Compound	Symmetry	Case	Functional	Result	measured
Fe(SO4)F	C2/c	transition: Néel	r²SCAN+U fit to orders	Weiss constant from a fit to ordered spin states -258 K; width of the magnon spectrum from mapping the energies of magnetic orders onto a spin model 25 meV; magnon velocity v_m by energy-mapping analysis 12.3 km s⁻¹	Curie-Weiss temperature = -194 K (fitted from 200 to 300 K, from the magnetic susceptibility, on a powder)
Ta2CoO6	C2/c, monoclinic	transition: Curie	r²SCAN+U fit to orders	Weiss constant from a fit to ordered spin states 12 K	-
V3Ba2Rb2F12	R-3m, rhombohedral	transition: Curie	r²SCAN+U fit to orders	Weiss constant from a fit to ordered spin states -79 K	-
FePbF7	C2/m, monoclinic	transition: Néel	r²SCAN+U fit to orders	Weiss constant from a fit to ordered spin states -153 K	-